Computed values

With r2SCAN, we obtain for orthorhombic MoBiCsSe$_5$ (#53) a ΔH$_f$ of -0.61 eV per atom. Calculations on SrO2 (I4/mmm) with the learned potential PET-MAD, at its own relaxed structure and not DFT's yield a MLIP-relaxed volume of 13.97 Å³ per atom, a MLFF-predicted E$_{form}$ after MLFF relaxation of -2.108 eV per atom and a ΔE$_{MLIP}$ vs. competing phases (all phases MLIP-relaxed) of 5 meV atom⁻¹. Experiment gives SrO2 (I4/mmm) a volume of 13.76 Å³/atom (diffraction) and a formation enthalpy of -641.42 kJ/mol (298 K). Calculations on triclinic Si$_2$S$_5$ (#2) with r2SCAN+rVV10 yield a V/N of 24.6 Å³ per atom. With r2SCAN, we obtain for VMnCoGa (F-43m) a B$_0$ of 89 GPa.